crystal & symmetry & case & theory & remark & result & experiment \\
\hline
triclinic C$_{4}$H$_{4}$TlI$_{3}$N$_{2}$ & P-1 & - & optPBE-vdW & doubtful & electron band mass 1.95 m_e & - \\
Zr3Si2GeN8 & Cm & at 10 GPa & LAK & - & calculated bandgap energy 1.2 eV & - \\
Ir3Co4 & Imm2 & - & HSE06 & not the ground state & magnetic moment per atom 1.3 Bohr magnetons per atom & - \\
monoclinic Ga$_{2}$AlB$_{2}$As$_{5}$ & Cm & (010)-plane biaxial strain: -1% & r²SCAN & - & lattice parameter a 19.56 Å; lattice constant b 3.757 Å; c 5.246 Å; ρ 5.029 g cm⁻³; mean NN distance 2.205 Å; shortest bond length from B to its first coordination sphere 2.079 Å & - \\
cubic RhBiSe & P2$_{1}$3 & biaxially strained by +3% in the (111) plane, cell otherwise fixed & PBEsol & doubtful: two programs disagree under PBEsol & total energy per atom referenced to zero strain 28.33 meV atom⁻¹ & - \\
trigonal UBi$_{2}$O$_{6}$ & P-3m1 & (0001)-plane biaxial strain: +3% & PBEsol+SOC & - & volume 14 A^3/atom & - \\
FeCo7 & Fm-3m & +1% biaxial strain in the (001) plane & PBEsol+DMFT & - & calculated bandgap energy 0.0 eV & - \\
Chevrel-phase Mo$_{3}$Te$_{4}$ & - & - & PBEsol & - & volume 25 A^3/atom & volume 24.94 Å³/atom (293 K, diffraction) \\
monoclinic TaTi$_{2}$S$_{2}$Se$_{4}$ & Cm & - & HSE06+D3(BJ) & - & DOS near E$_{F}$ (about ±0.2 eV) 0.312 states/eV per atom & - \\
chalcopyrite AGSe & - & - & TASK & - & calculated lowest direct band-gap energy E$_{dir}$ 1.505 eV & band gap 1.83 eV (polycrystal, 10 K, photoluminescence) \\
orthorhombic CsPbI$_{3}$ (cesium lead triiodide) & Cmcm & (001)-plane biaxial strain: -0.8% & WC & - & volume 44 A^3/atom & unstrained CsPbI3 (Pnma): volume 47.46 Å³/atom (295 K, diffraction) \\
Ba2AlNbO6 & Fm-3m & +2% biaxial strain in the (111) plane, other dimensions held & PBEsol & - & total energy per atom referenced to zero strain 12.09 meV atom⁻¹; mean in-plane normal stress in the tension-positive convention 7.834 GPa & - \\
tetragonal BaLaTi$_{2}$N$_{5}$ & P4/mmm & - & PBEsol & without LO-TO splitting & highest Γ-point phonon frequency 738 cm^-1 & - \\
hexagonal Zr$_{5}$Al$_{4}$ & P6$_{3}$/mcm & - & HSE06 & - & volume 20 A^3/atom & - \\
rhombohedral ordered CdSi$_{0.5}$Ge$_{0.5}$O$_{3}$ & R-3 & R-3 ordering, 100% unlike pairs & LDA & - & calculated bandgap energy 1.9 eV & - \\
orthorhombic Lu$_{2}$Pt$_{3}$Pd$_{3}$ & Pmmm & - & LAK & - & DOS near E$_{F}$ (about ±0.2 eV) 0.682 states/eV per atom & - \\
C2H7N3S2 & P-1 & - & r²SCAN+rVV10 & doubtful & directionally averaged hole effective mass (harmonic mean) 4.538 m_e & - \\
orthorhombic SnBe$_{3}$S$_{3}$Se & Pmm2 & - & r²SCAN & - & formation enthalpy -0.8 eV atom⁻¹ & - \\
trigonal CsCdBiBr$_{6}$ & P-31c & - & PBEsol & - & formation enthalpy -1.2 eV atom⁻¹ & - \\
trigonal CoNi$_{4}$Ru$_{2}$Ge$_{4}$ & P3m1 & - & r²SCAN & - & DOS near E$_{F}$ (about ±0.4 eV) 0.784 states/eV per atom & - \\
tetragonal Mg$_{4}$RuCu$_{3}$ & P4/mmm & - & HSE06 & - & lowest Γ-point phonon frequency excluding acoustic modes (imaginary reported as negative) 63.39 cm^-1 & - \\
monoclinic ordered Ba$_{2}$CaSn$_{0.5}$Ge$_{0.5}$Te$_{4}$ & C2/m & - & B1WC & - & calculated lowest direct band-gap energy E$_{dir}$ 2.332 eV & - \\
orthorhombic Ta$_{5}$Ag$_{3}$ & Cmm2 & - & r²SCAN & - & ρ 14.40 g cm⁻³; mean NN distance 2.808 Å; lattice parameter a 3.341 Å; lattice constant b 4.514 Å; c 18.78 Å; mean bond length between the Ta site and its 14 nearest neighbours 3.030 Å & - \\
CuN2 & R-3m & on the lattice of CuO2 & rev-vdW-DF2 & - & DOS near E$_{F}$ (about ±0.2 eV) 0.511 states/eV per atom; mean magnitude of the group velocity on the Fermi surface 3.628 10⁵ m/s & - \\
rhombohedral InGa$_{2}$BSb$_{4}$ & R3m & - & r²SCAN & - & volume 28 A^3/atom & - \\
cubic Pu$_{4}$BiP$_{3}$ & Pm-3m & - & PET-OMat-S (machine-learned potential) & - & incompressibility 69 GPa & - \\
monoclinic Cd$_{5}$HgO$_{6}$ & C2/m & (001)-plane biaxial strain: +1.6% & r²SCAN & - & distance from Cd to its farthest first-shell neighbor 2.405 Å; out-of-plane strain ε$_{⊥}$ for the (001) orientation -1.787 % & - \\
tetragonal Cd$_{2}$GeTe$_{4}$ & I-42m & - & HSE06 & - & calculated bandgap energy 1.9 eV & - \\
PdF2-type NiF2 & Pa-3 & spins up-up-down-down & r²SCAN+rVV10 & - & magnetic moment per atom 0.0 Bohr magnetons per atom & - \\
rhombohedral Sr$_{2}$N (strontium subnitride) & R-3m & cell parameters taken from Ca$_{2}$N & rVV10 & - & lowest Γ-point phonon frequency excluding acoustic modes (imaginary reported as negative) 112.0 cm^-1 & - \\
orthorhombic ordered Hf$_{0.75}$Ti$_{0.25}$TaSi & Amm2 & - & r²SCAN & - & DOS near E$_{F}$ (about ±0.4 eV) 0.459 states/eV per atom & - \\
YRu2NiGa4 & R-3m & - & PBEsol+DMFT & - & largest screened d-shell local moment in the paramagnetic phase 0.096 μB; largest unscreened (instantaneous) d-shell local moment 1.451 μB; quasiparticle mass enhancement 1.123 & - \\